CdIn2F4 (I4/mmm); rev-vdW-DF2; exfoliation energy 22.7 meV Å⁻²; ionisation energy of a free-standing layer 5.28 eV; total magnetic moment per area of an isolated single layer 0 μB per nm²; calculated difference between the minimum direct gap and the fundamental band gap of the freestanding monolayer 1.16 eV; calculated bandgap difference ΔEg (isolated layer minus bulk crystal) 0.47 eV
Pb8Ti8O23(10-2) (Pm); r²SCAN+U (remark: may be polar); surface energy σ 0.90 J m⁻²
β-vanadium pentoxide; r²SCAN+rVV10; calculated band gap 1.80 eV [observed: V2O5 (Pmmn): band gap 2.1 eV]
BaAl4S7 (Pmn21); G0W0 with the Bethe-Salpeter equation (from r²SCAN) (remark: estimated for the indirect exciton, with the direct one at 4.85 eV); calculated optical band gap (G0W0-BSE) 4.66 eV
Ti2NbPd (Fm-3m), double counting: fixed, bands: pbesol, kelvin: 600; PBEsol+DMFT at 600 K with a fixed double counting, paramagnetic; energy gap from paramagnetic DMFT 0.0 eV; m*/m_band (DMFT) 1.14; Sommerfeld coefficient γ per formula unit from DMFT 13.6 mJ/(mol K²); DMFT local moment m_loc on long timescales 0.21 μB; DMFT instantaneous local magnetic moment 1.765 μB
AgBiSCl2 (Cmcm); r²SCAN+rVV10; formation energy from the elements -0.80 eV atom⁻¹
MgAl2GeN4 (I-42m); DFT (r2SCAN); ρ_calc 3.89 g cm⁻³; formation energy with respect to competing phases 38 meV per atom; E_coh per atom 5.14 eV atom⁻¹
RbCrV2O7 (P2/c); DFT (r2SCAN); formation energy from the elements -2.52 eV atom⁻¹
ZnIn2SnP4 (I-42m); DFT (r2SCAN); magnetization M 0.00 μ_B/atom
B2 zirconium cobalt (Pm-3m); DFT (r2SCAN); volume 16.5 Å³ per atom [observed: volume 16.09 Å³/atom (diffraction)]
Ga2IrO6 (Pnnm); DFT (r2SCAN); max. atomic moment 0.39 μB; saturation magnetization 0.00 T; abs((N_↑ − N_↓)/(N_↑ + N_↓)) at EF 0.00 %; lowest energy among non-FM spin configurations, referenced to FM -18 meV per magnetic atom
sodium octahydrotriborate (Pmn2_1); r²SCAN+rVV10; elastic shear modulus 10 GPa; Young modulus 26 GPa